| formula | symmetry | system | measured | method | remark | result |
|---|---|---|---|---|---|---|
| rhombohedral MgCdW2O6 | R3 | - | - | PBE | - | density of states at the Fermi level 0.543 states/eV per atom |
| Nb2Si2Ge3C | Fmm2 | - | - | PBE | - | density of states at the Fermi level 0.640 states/eV per atom |
| monoclinic IrCoAl2 | P2_1 | - | - | PBE | - | density of states at the Fermi level 0.571 states/eV per atom; spin polarisation near the Fermi level -13.34 %; largest spin moment on one atom 0.524 μB |
| Pt | Fm-3m | - | shear modulus = 61 GPa (fcc), Young's modulus = 165 GPa (fcc, 298 K, annealed), C11 = 358 GPa (extrapolated to 0 K), C12 = 250.7 GPa (fcc, 298 K) | optB88-vdW | - | density of states at the Fermi level 2.117 states/eV per atom; mean Fermi velocity 3.793 10⁵ m/s; shear modulus (Hill average) 52.39 GPa; Young's modulus (Hill average) 146.8 GPa; elastic constant C11 301.6 GPa; elastic constant C12 220.3 GPa |
| rhombohedral Au4C2Ge | R3m | at p = 3 GPa | - | PBE | doubtful | density of states at the Fermi level 0.396 states/eV per atom |
| tetragonal Pb2BiAsO6 | P4/mmm | - | - | PBEsol | - | density of states at the Fermi level 0.183 states/eV per atom |
| orthorhombic GaAlNP | Pmm2 | - | - | LDA | - | density of states at the Fermi level 0.030 states/eV per atom |
| cubic Fe3NiO | Pm-3m | keeping the Fe3NiN lattice | - | PBEsol | doubtful | density of states at the Fermi level 0.875 states/eV per atom; spin polarisation near the Fermi level -82.70 % |
| tetragonal Fe2CoNi | P4/mmm | uniaxial strain ∥ [100]: -2.25% | - | PBEsol | - | density of states at the Fermi level 1.186 states/eV per atom; mean Fermi velocity 2.924 10⁵ m/s; spin polarisation near the Fermi level -27.34 %; largest spin moment on one atom 2.444 μB; energy relative to the unstrained cell 1.568 meV/atom; uniaxial stress, positive in tension -1.238 GPa |
| Pb3Sn | C2/m | - | - | r2SCAN | - | density of states at the Fermi level 0.491 states/eV per atom |
| rhombohedral ReSSe | R3m | - | - | r2SCAN+rVV10 | - | density of states at the Fermi level 0.676 states/eV per atom; mean Fermi velocity 3.857 10⁵ m/s |
| trigonal SnMoSe2S2 | P3m1 | - | - | PBEsol | - | density of states at the Fermi level 0.267 states/eV per atom |
| hexagonal MgCuO2 | P-6m2 | - | - | PW91 | - | density of states at the Fermi level 0.459 states/eV per atom; mean Fermi velocity 2.938 10⁵ m/s; largest spin moment on one atom 0.000 μB |
| hexagonal AgNiO2 | P6_3/mmc | - | AgNiO2 (2H delafossite, charge-ordered tripled cell, P6322): ordered moment = 1.552 μB (for Ni, 4 K, neutron powder diffraction) | PBEsol | - | density of states at the Fermi level 0.589 states/eV per atom; spin polarisation near the Fermi level 61.64 %; largest spin moment on one atom 0.584 μB |
| cubic PO2 | Fm-3m | - | - | SCAN | - | density of states at the Fermi level 0.351 states/eV per atom; mean Fermi velocity 5.213 10⁵ m/s |
| cubic Lu2CoTiO6 | Fm-3m | - | - | rev-vdW-DF2+U | - | density of states at the Fermi level 0.247 states/eV per atom; spin polarisation near the Fermi level 82.40 %; largest spin moment on one atom 0.741 μB |
| monoclinic AgCuAl2 | P2/m | (001) in-plane biaxial strain of -1.2% | - | PBE | - | density of states at the Fermi level 0.327 states/eV per atom; mean Fermi velocity 9.109 10⁵ m/s; energy relative to the unstrained cell 1.741 meV/atom; mean in-plane stress, positive in tension -1.422 GPa |
| hexagonal W3Co3Ge2Si | P-6 | - | - | PBEsol | - | density of states at the Fermi level 0.977 states/eV per atom |
| Mo | - | - | shear modulus = 117 GPa (297 K), Young's modulus = 329 GPa (wire), C11 = 465 GPa (body-centered cubic, quoted earlier experiment), C12 = 163 GPa (body-centered cubic, quoted earlier experiment) | revPBE | - | density of states at the Fermi level 0.608 states/eV per atom; mean Fermi velocity 7.875 10⁵ m/s; shear modulus (Hill average) 120.0 GPa; Young's modulus (Hill average) 312.1 GPa; elastic constant C11 460.3 GPa; elastic constant C12 160.2 GPa |
| monoclinic LiAuSe2 | C2/c | - | - | PBE+D4 | - | density of states at the Fermi level 0.172 states/eV per atom |
| tetragonal TiMoN2 | P4/mmm | - | - | r2SCAN | - | density of states at the Fermi level 0.558 states/eV per atom; mean Fermi velocity 5.466 10⁵ m/s |
| CuPt-ordered InGaSb2 | R3m | - | - | TPSS | - | density of states at the Fermi level 0.008 states/eV per atom |
| tetragonal Sn2CGe | P-4m2 | at p = 6 GPa | - | r2SCAN | - | density of states at the Fermi level 0.083 states/eV per atom |
| hexagonal BiVSe4 | P-6m2 | - | - | LDA | - | density of states at the Fermi level 0.726 states/eV per atom; spin polarisation near the Fermi level -34.33 %; largest spin moment on one atom 0.776 μB |
| Mn4Bi3As | P-6m2 | - | - | PBE | - | density of states at the Fermi level 0.473 states/eV per atom; spin polarisation near the Fermi level 5.41 %; largest spin moment on one atom 3.409 μB |
| rhombohedral TlBPAs | R3m | keeping the InBPAs lattice | - | BLYP | - | density of states at the Fermi level 0.100 states/eV per atom |
| LiAuSb | F-43m | +1.5% uniaxial strain along [110] | - | LDA | - | density of states at the Fermi level 0.399 states/eV per atom; mean Fermi velocity 8.362 10⁵ m/s; energy relative to the unstrained cell 0.420 meV/atom; uniaxial stress, positive in tension 0.463 GPa |
| rhombohedral HfZrSe4 | R-3m | - | - | PBE | - | density of states at the Fermi level 0.316 states/eV per atom |
| trigonal HfMoN2 | P-3m1 | - | - | PW91 | - | density of states at the Fermi level 0.243 states/eV per atom; mean Fermi velocity 3.901 10⁵ m/s |
| orthorhombic SrZrSi2 | Amm2 | (001) in-plane biaxial strain of +0.5% | - | PBEsol | - | density of states at the Fermi level 0.526 states/eV per atom; mean Fermi velocity 3.920 10⁵ m/s; energy relative to the unstrained cell 0.540 meV/atom; mean in-plane stress, positive in tension 0.780 GPa |
| hexagonal LuAuSn | P6_3mc | at p = 4.5 GPa | - | WC | - | density of states at the Fermi level 0.146 states/eV per atom |
| orthorhombic BaRbFe4As4 | Cmmm | antiferromagnetic order between adjacent (001) planes | - | r2SCAN | - | density of states at the Fermi level 0.573 states/eV per atom; largest spin moment on one atom 2.665 μB |